Benchmark for Sc3Mn3Al7Si5 (P63/mmc)

### Volume
| source | value | notes |
|---|---|---|
| experiment | 15.24 Å³/atom | 299 K, diffraction |
| r2SCAN | 14.68 Å³/atom | calculated |